According to r²SCAN, In₂AlN₂P [P3m1] has an electronic DOS in a window of about ±0.4 eV centered on the Fermi energy of 0.049 states/eV per atom. At the r²SCAN level, Co₃Ni₃Ge₂Si₄ [Pm] (at p = 16 GPa) (remark: doubtful: the average over energy may be far from the value at the Fermi level itself, and can even change the other way) shows an electronic DOS in a window of about ±0.4 eV centered on the Fermi energy of 0.431 states/eV per atom. At the GGA-PBEsol level, Ba₇Ga₃O₂ [Cmmm] shows an electronic DOS in a window of about ±0.4 eV centered on the Fermi energy of 0.620 states/eV per atom. According to r²SCAN, LuScNb2Si2 [P21/m] has an electronic DOS in a window of about ±0.4 eV centered on the Fermi energy of 0.677 states/eV per atom. At the GGA-PBEsol level, YSc₂Hf₃N₆ [C2/m] shows an electronic DOS in a window of about ±0.4 eV centered on the Fermi energy of 0.233 states/eV per atom. At the vdW-DF-cx level, Zr₄MoGa [P4/mcc] shows an electronic DOS in a window of about ±0.4 eV centered on the Fermi energy of 1.085 states/eV per atom. According to r²SCAN+D3(BJ), Nb2Sn3Ge [Fdd2] has an electronic DOS in a window of about ±0.4 eV centered on the Fermi energy of 0.488 states/eV per atom. According to r²SCAN, Ti2Mn3Au [P63/mmc] has an electronic DOS in a window of about ±0.4 eV centered on the Fermi energy of 0.854 states/eV per atom, a G_Hill of 70.31 GPa, a polycrystalline Young's modulus (Hill) of 189.7 GPa, a C11 of 330.9 GPa, a C12 of 188.8 GPa and a C13 of 144.7 GPa. At the r²SCAN+SOC level, HfRhP [Pnma] ((001)-plane biaxial strain: -1.5%) shows an electronic DOS in a window of about ±0.4 eV centered on the Fermi energy of 0.188 states/eV per atom, an E_strain of 8.452 meV per atom and an average in-plane stress (σ_xx + σ_yy)/2 (tensile > 0) of -6.156 GPa. According to LDA, TaRu₂Al₂Ge [I4/mmm] has an electronic DOS in a window of about ±0.4 eV centered on the Fermi energy of 0.444 states/eV per atom. At the N12 level, Zr₃PdSi₃ [C2/m] ((001)-plane biaxial strain: +1.5%) shows an electronic DOS in a window of about ±0.4 eV centered on the Fermi energy of 0.472 states/eV per atom. At the GGA-PBEsol level, Mg₂Pd₅Ag₃Au₂ [Cm] shows an electronic DOS in a window of about ±0.4 eV centered on the Fermi energy of 0.377 states/eV per atom. At the LDA level, V3SnO8 [P2] shows an electronic DOS in a window of about ±0.4 eV centered on the Fermi energy of 0.509 states/eV per atom, a spin polarisation of the electronic states near the Fermi level of 69.20 % and a max. atomic spin moment m_s of 0.902 μ_B. Measurements on unstrained Cu4O3 (I41/amd) find an ordered moment of 0.46 μB (single crystal, for Cu, single-crystal neutron diffraction). According to r²SCAN, Cu₄O₃ [I4₁/amd] (under uniaxial strain of -0.75% in the [100] direction) has an electronic DOS in a window of about ±0.4 eV centered on the Fermi energy of 0.171 states/eV per atom, a spin polarisation of the electronic states near the Fermi level of -8.18 %, a max. atomic spin moment m_s of 0.628 μ_B, an E_strain of 0.279 meV per atom and an applied uniaxial stress (σ > 0 for tension) of -1.023 GPa. According to r²SCAN, Cu₂HgSiSeTe₃ [Cc] has an electronic DOS in a window of about ±0.4 eV centered on the Fermi energy of 0.291 states/eV per atom and a total energy minus that of the Cm configuration in which 67% of pairs are unlike of 95.10 meV per atom. According to optB88-vdW, LaPdZn [Pnma] has an electronic DOS in a window of about ±0.4 eV centered on the Fermi energy of 0.678 states/eV per atom. At the LDA level, Ba₃Tl₂O₆ [I4/mmm] (at the lattice parameters of Ba₃In₂O₆) shows an electronic DOS in a window of about ±0.4 eV centered on the Fermi energy of 0.070 states/eV per atom. According to rev-vdW-DF2, Cr₃MnSe₈ [R3̄m] (-4.5% (0001) biaxial strain, out-of-plane dimension fixed) has an electronic DOS in a window of about ±0.4 eV centered on the Fermi energy of 0.627 states/eV per atom, a spin polarisation of the electronic states near the Fermi level of 50.03 %, a max. atomic spin moment m_s of 2.721 μ_B, an E_strain of 34.70 meV per atom and an average in-plane stress (σ_xx + σ_yy)/2 (tensile > 0) of -6.131 GPa. At the HISS level, NpAlGa [P6/mmm] ((0001)-plane biaxial strain: +1.2%) (remark: doubtful: the cells may be in different spin or electronic states, so their differences needn't come from the stated change) shows an electronic DOS in a window of about ±0.4 eV centered on the Fermi energy of 0.426 states/eV per atom, a spin polarisation of the electronic states near the Fermi level of 6.41 % and a max. atomic spin moment m_s of 3.908 μ_B. According to GGA-PBEsol, TiWPd₂Si₂ [P2₁/m] (at the lattice parameters of TiWNi₂Si₂) has an electronic DOS in a window of about ±0.4 eV centered on the Fermi energy of 0.544 states/eV per atom. According to GGA-PBEsol, ordered Hf₂.₅Zr₀.₅Se₄ [P1] (+1% [001] uniaxial strain, lateral dimensions fixed) has an electronic DOS in a window of about ±0.4 eV centered on the Fermi energy of 0.504 states/eV per atom, an E_strain of 1.069 meV per atom and an applied uniaxial stress (σ > 0 for tension) of 1.593 GPa. At the SCAN+rVV10 level, CaWO₃ [P2₁/c] shows an electronic DOS in a window of about ±0.4 eV centered on the Fermi energy of 0.261 states/eV per atom. At the rVV10 level, C₂₀H₂₀AsF₆O₄S₁₂ [P1̄] shows an electronic DOS in a window of about ±0.4 eV centered on the Fermi energy of 0.072 states/eV per atom. According to r²SCAN, Pd₃Co₂ [Cmmm] (120-degree spiral spin configuration) has an electronic DOS in a window of about ±0.4 eV centered on the Fermi energy of 1.054 states/eV per atom, a max. atomic spin moment m_s of 2.068 μ_B and a ΔE with respect to the parallel-spin start of 316.5 meV per Co atom. At the HSE06 level, FeMn3Ni3 [P1] (on the lattice of FeMn3Pd3) shows an electronic DOS in a window of about ±0.4 eV centered on the Fermi energy of 0.354 states/eV per atom, a spin polarisation of the electronic states near the Fermi level of 4.57 % and a max. atomic spin moment m_s of 4.344 μ_B. At the GGA-PBEsol level, BaAu₄Se₃ [Cmcm] shows an electronic DOS in a window of about ±0.4 eV centered on the Fermi energy of 0.236 states/eV per atom. According to LAK, PtNiSi₂ [Pm] ((001)-plane biaxial strain: +1.6%) has an electronic DOS in a window of about ±0.4 eV centered on the Fermi energy of 0.260 states/eV per atom. At the GGA-PBEsol level, α-Ti₃C₂Si ([112̄0]–[0001] shear strain: +0.75%) shows an electronic DOS in a window of about ±0.4 eV centered on the Fermi energy of 0.303 states/eV per atom, an E_strain of 0.326 meV per atom and a shearing stress of 1.211 GPa. At the MS2 level, NbPd₃Ge₂ [P6₃/mmc] (at the lattice parameters of NbNi₃Ge₂) shows an electronic DOS in a window of about ±0.4 eV centered on the Fermi energy of 0.570 states/eV per atom. At the HSE12 level, Sc₄Mn₂Fe₂Si₃Ge [Pm] ((010)-plane biaxial strain: +3%) shows an electronic DOS in a window of about ±0.4 eV centered on the Fermi energy of 0.263 states/eV per atom, a spin polarisation of the electronic states near the Fermi level of -41.69 % and a max. atomic spin moment m_s of 4.067 μ_B. According to r²SCAN, CrPt₄ [P1̄] has an electronic DOS in a window of about ±0.4 eV centered on the Fermi energy of 1.115 states/eV per atom and a max. atomic spin moment m_s of 2.865 μ_B. According to mBEEF, Sn₄Cd₂S₃Te₃ [P3m1] has an electronic DOS in a window of about ±0.4 eV centered on the Fermi energy of 0.099 states/eV per atom.